Calculated properties

At the DFT-LDA level, half-Heusler titanium cobalt antimonide in No. 216 shows a computed band gap of 1.1 eV.
According to DFT (PBEsol), AlCuPt in No. 44 has a density of 11.82 g/cm³, a mean distance to the nearest neighbour of 2.609 Å, a lattice constant a of 2.783 Å, a lattice constant b of 3.538 Å, a lattice constant c of 8.152 Å and a mean distance from the Pt site to its 12 nearest neighbours of 2.673 Å.
According to DFT (r2SCAN), InScN2 in P3m1 has a computed smallest direct gap of 1.790 eV.
At the DFT (r2SCAN) level, RhAl3 in P-6m2 shows a volume of 15 Å³/atom.
According to DFT (r2SCAN), TiHfN2 in No. 123 (periodic 1/1 multilayer) has a resistivity times mean free path, ρλ (along c) of 6.286 10⁻¹⁶ Ω m².
According to PET-OMAD-S (machine-learned potential), zinc blende cadmium selenide in No. 216 (biaxially strained by +1% in the (001) plane) has an energy relative to the unstrained cell of 0.684 meV/atom and a mean in-plane stress, positive in tension of 0.392 GPa.
At the vdW-DF-C09 level, BiLiSe2 in No. 166 shows a volume of 24 Å³/atom.
At the DFT (PBEsol) level, TaTiMo2 in P2/m shows a density of states within about 0.2 eV of the Fermi level of 1.134 states/eV per atom, a mean Fermi velocity of 3.993 10⁵ m/s, a shear modulus (Hill average) of 62.73 GPa, a Young's modulus (Hill average) of 171.4 GPa, a Drude plasma energy (mean over directions) of 6.867 eV and a resistivity times mean free path, ρλ (mean over directions) of 5.485 10⁻¹⁶ Ω m².
At the DFT-LDA level, beta-cobalt aluminide (biaxially strained by +1.6% in the (001) plane) shows a resistivity times mean free path, ρλ (in the basal plane) of 14.81 10⁻¹⁶ Ω m² and a resistivity times mean free path, ρλ (along c) of 18.95 10⁻¹⁶ Ω m².
According to DFT-LDA, HgRb2O2 in No. 139 has a computed band gap of 2.1 eV.
At the DFT (r2SCAN) level, LaCu2 in P6/mmm (at 2.5 GPa) shows a density of states within about 0.2 eV of the Fermi level of 0.574 states/eV per atom, a mean Fermi velocity of 5.779 10⁵ m/s, a Drude plasma energy (mean over directions) of 5.386 eV, a Drude plasma energy (in the basal plane) of 5.785 eV, a Drude plasma energy (along c) of 4.484 eV and a resistivity times mean free path, ρλ (mean over directions) of 10.99 10⁻¹⁶ Ω m².
At the EAM (force field) level, WMoAgAl5 in P4/mmm shows a lowest optical phonon at the zone centre (negative if imaginary) of 66.75 cm⁻¹.
At the DFT (PBEsol) level, tungsten phosphide (WP) in No. 187 shows a volume of 14 Å³/atom. In the lab, WP (Pnma) shows a volume of 14.39 Å³/atom (diffraction).
At the DFT (r2SCAN) level, silver sulphide (Ag2S) in No. 224 shows a computed smallest direct gap of 1.917 eV. In experiments on Ag2S (P21/c), the band gap is 1.14 eV.
At the DFT-LDA level, magnesium germanium nitride (MgGeN2) in No. 156 shows a lowest optical phonon at the zone centre (negative if imaginary) of 152.1 cm⁻¹.
According to MEAM (force field), B2 CuPd (biaxially strained by +1.2% in the (001) plane) has a lowest optical phonon at the zone centre (negative if imaginary) of 169.8 cm⁻¹.
According to DFT (r2SCAN), CaCu5-type SrCu5 in P6/mmm has a density of states within about 0.2 eV of the Fermi level of 0.458 states/eV per atom.
According to DFT (PBEsol), moissanite-6H (silicon carbide) (biaxially strained by +2.4% in the (11-20) plane) has an energy relative to the unstrained cell of 19.65 meV/atom and a mean in-plane stress, positive in tension of 12.31 GPa.
At the DFT (PBEsol) level, rock-salt HfB in Fm-3m shows a density of 11.46 g/cm³, a mean distance to the nearest neighbour of 2.394 Å, a lattice constant a of 4.787 Å and a mean distance from the B site to its 6 nearest neighbours of 2.394 Å. Experiment gives HfB (Fm-3m) a density of 12.8 g/cm³ (cubic) and a = 4.62 Å (NaCl type (B1), phase has wide homogeneity range, X-ray diffraction).
According to DFT-LDA, alpha-magnesium hydride has a bulk modulus of 55 GPa. In experiments on it, the bulk modulus is 45 GPa (TiO2 type).
At the DFT (PBEsol) level, zinc blende cadmium telluride shows a volume of 34 Å³/atom. Experiment gives CdTe (F-43m) a volume of 34.01 Å³/atom (diffraction).
According to DFT (PBEsol), calcite-type indium borate has a lattice constant a of 4.856 Å, a lattice constant c of 15.45 Å, a density of 5.484 g/cm³ and a mean distance to the nearest neighbour of 1.540 Å. Measurements on it find a = 4.823, c = 15.456 Å (calcite type).
At the DFT (PBE) level, NbNaSe2 in No. 194 shows a computed band gap of 0.5 eV.
At the PET-MAD-S 1.6 (machine-learned potential) level, Si2As2O in No. 36 shows a bulk modulus of 34 GPa.
According to DFT (PBEsol), CaNi2P2 in I4/mmm (on the lattice of YNi2P2) has a resistivity at 300 K of 12 μΩ cm.
According to PET-OMAD-S (machine-learned potential), Ga2InAs3 in No. 119 has a bulk modulus of 60 GPa.
At the DFT (PBE) level, MAX-phase Nb2CGa shows a volume of 15 Å³/atom.
According to DFT (PBEsol), alpha-aluminum has a lattice constant a of 4.020 Å, a density of 2.758 g/cm³, a mean distance to the nearest neighbour of 2.843 Å and a mean distance from Al to its 12 nearest neighbours of 2.843 Å. Experiment gives it a = 4.05 Å and a density of 2.7 g/cm³ (fcc).
According to DFT (r2SCAN), C15 Al2Lu has a bulk modulus of 91 GPa.
According to GW (G0W0@PBEsol), cubic calcium fluoride has a computed smallest direct gap of 10.95 eV. In experiments on it, the smallest direct gap is 12.1 eV (far-UV reflectance).
At the DFT (PBEsol) level, rubidium chloride (RbCl) in No. 166 shows a volume of 29 Å³/atom. In the lab, RbCl (Fm-3m) shows a volume of 35.60 Å³/atom (diffraction).
According to DFT (r2SCAN), Sn2Ni3Te2 in No. 166 has a volume of 19 Å³/atom.